Simulation summary

Formula  Symmetry  Case  Functional  Remark  Result  experiment
AlB2PAs2  Imm2  neutral B-on-As antisite defect (BAs), 30 atoms per supercell  HSE06  -  calculated widest gap near the Fermi level 0.914 eV; calculated gap between filled and empty levels 0.000 eV  -
CdS  R3m  -  sX-LDA  -  calculated widest gap near the Fermi level 1.754 eV; calculated gap between filled and empty levels 1.754 eV  CdS (greenockite, P63mc): band gap = 2.4 eV
Ruddlesden-Popper SnBa2O4  -  Na incorporated on the Sn sublattice (NaSn), 1 out of 5  HSE06  -  calculated widest gap near the Fermi level 2.916 eV; calculated gap between filled and empty levels 0.000 eV; net spin moment of the cell 3 μB  -
TiZrSr2O6  C2/m  neutral Ti-on-Sr antisite defect (TiSr), 30 atoms per supercell  HSE06  -  calculated widest gap near the Fermi level 2.041 eV; calculated gap between filled and empty levels 1.049 eV; net spin moment of the cell 2 μB; largest spin moment on one atom 0.797 μB  -
In2CdO4  I4_1/amd  -  rev-vdW-DF2  -  calculated widest gap near the Fermi level 1.010 eV; calculated gap between filled and empty levels 1.010 eV  -
M'-YTaO4  P2/c  Ir substituting for Ta, 1 in 4  DD-r2SCANH  doubtful  calculated widest gap near the Fermi level 2.462 eV  YTaO4 (P2/c): optical gap = 5.1 eV (at an unstated temperature, from absorption and luminescence, on a powder)
In3Sc3Y2N8  Cmm2  neutral N-site vacancy (VN) (next to 3 In, 1 Sc and 2 Y), 32 atoms per supercell  HSE06  -  calculated widest gap near the Fermi level 1.411 eV; calculated gap between filled and empty levels 0.000 eV  -
Al5Ga3P4As4  P1  Sn incorporated on the Ga sublattice (SnGa) (site 3 of 3), 1 out of 6  HLE17  -  calculated widest gap near the Fermi level 1.550 eV; calculated gap between filled and empty levels 0.000 eV  -
Zr3HfS6Se2  Cm  Bi incorporated on the Se sublattice (BiSe) (site 1 of 2), doped with 25% bismuth  r2SCAN+rVV10  -  calculated widest gap near the Fermi level 0.348 eV; calculated gap between filled and empty levels 0.000 eV  -
CuLaO3  Ama2  Zr incorporated on the La sublattice (ZrLa), 1 out of 8  PBEsol  -  calculated widest gap near the Fermi level 0.877 eV; calculated gap between filled and empty levels 0.021 eV  -
Al2TeSe4  I4/m  neutral Al vacancy, 28-atom cell  DD-r2SCANH  doubtful  calculated widest gap near the Fermi level 0.825 eV; net spin moment of the cell 2.998 μB; largest spin moment on one atom 0.270 μB  -
Mg2SiO4  Cmc2_1  Sn incorporated on the Mg sublattice (SnMg) (4-fold site), 1 out of 20  PBEsol  -  calculated widest gap near the Fermi level 2.313 eV; calculated gap between filled and empty levels 2.313 eV  undoped Mg2SiO4 (forsterite, Pnma): band gap = 7.8 eV
Pb2SrTe3  C2/m  Bi incorporated on the Pb sublattice (BiPb), 1 out of 10  HSE06  -  calculated widest gap near the Fermi level 1.312 eV; calculated gap between filled and empty levels 0.000 eV  -
LiNbO3-type ZnGeO3  R3c  In incorporated on the Ge sublattice (InGe), 1 out of 8  AM05  -  calculated widest gap near the Fermi level 1.802 eV; calculated gap between filled and empty levels 0.000 eV  -
CrI3  -  Mn incorporated on the Cr sublattice (MnCr) in a sheet, 1 out of 8  HSE06  -  calculated widest gap near the Fermi level 1.550 eV; calculated gap between filled and empty levels 0.352 eV; net spin moment of the cell 25 μB; largest spin moment on one atom 4.389 μB  -
ZnRb2Po2  Ibam  neutral Po-site vacancy (VPo), 30 atoms per supercell  PBEsol  -  calculated widest gap near the Fermi level 1.038 eV; calculated gap between filled and empty levels 1.038 eV  -